DFT (PBEsol) predicts that Sc₆Al₂NO (No. 225) has an electron-phonon resistivity at 300 K of 24.2 uOhm cm. optB86b-vdW gives Hg₂Zn₃S₄Se (No. 160) (remark: doubtful: it includes the strain energy of another functional's geometry) a formation energy of -0.54 eV atom⁻¹. r2SCAN meta-GGA gives Cu2Sb-type MnAlGe (P4/nmm) a D(E) averaged from about 0.2 eV below to about 0.2 eV above EF of 0.326 states/eV per atom, a spin polarization near EF of 47.02 % and a maximum spin magnetic moment on a single atom of 2.599 Bohr magnetons. Experimentally, it has an ordered moment of 1.7 μB (Cu2Sb type, for Mn, M(I) site). rVV10 predicts that Bi2OS2 (P4/nmm) (+2.25% shear strain between [001] and [100]) has a calculated direct gap Eg,dir of 0.913 eV. Measurements on unstrained Bi2OS2 (tetragonal layered, CeOBiS2 type, P4/nmm) find a band gap of 0.99 eV (powder, diffuse reflectance). DFT (PBEsol) gives potassium thallium sulfide (KTlS) (No. 156) a hole conductivity effective mass (directional harmonic mean) of 1.034 m₀, a Hill-averaged shear modulus GH of 8.90 GPa, a Young's modulus E in the Hill approximation of 23.08 GPa, a C11 of 32.25 GPa and a C12 of 11.04 GPa. DFT (PBEsol) gives the Co-Ni-In compound Co₂NiIn₃ (No. 12) a Debye temperature derived from elastic moduli of 281.9 K. r2SCAN meta-GGA gives zirconium nickel phosphide (ZrNiP) (No. 194) an atomic volume of 14.7 A^3/atom. DFT-LDA predicts that PbHgSSe (No. 186) (under an applied pressure of 1 GPa) (remark: without LO-TO splitting) has a highest optical phonon frequency at Γ of 220 1/cm. HSE06 hybrid DFT predicts that Al₇As₅Sb₂ (No. 160) (under an applied pressure of 3 GPa) has a lowest ω_opt(Γ) (< 0 if imaginary) of 36.34 1/cm. DFT (PBEsol) predicts that Cd4MgSe2Te3 (Imm2) (remark: without LO-TO splitting) has a highest optical phonon frequency at Γ of 279 1/cm. M06-SX gives barium zinc oxide (BaZnO₂) (No. 63) (under biaxial strain of -1% in the (001) plane) a calculated bandgap energy of 4.30 eV. r2SCAN meta-GGA gives the Zr-Ti-Au compound Zr₂TiAu (No. 123) a D(E) averaged from about 0.2 eV below to about 0.2 eV above EF of 0.859 states/eV per atom and a Fermi-surface average of vF of 2.623 10⁵ m/s. r2SCAN meta-GGA gives strontium zinc palladium germanide (SrZnPdGe₂) (No. 119) (same cell size and shape as SrMgPdGe₂) a bulk resistivity × MFP, c direction of 15.77 10⁻¹⁶ Ω m². DFT (PBEsol) gives Mg₃PBr₃ (No. 221) (remark: without LO-TO splitting) a highest optical phonon frequency at Γ of 254 1/cm. DFT-LDA predicts that MnPt2 (Immm) (remark: not the ground state) has a magnetization M of 1.13 Bohr magnetons per atom. r2SCAN meta-GGA gives NaCl-type MgSe (uniaxial strain ∥ [001]: +2.4%) (remark: without LO-TO splitting) a highest optical phonon frequency at Γ of 195 1/cm.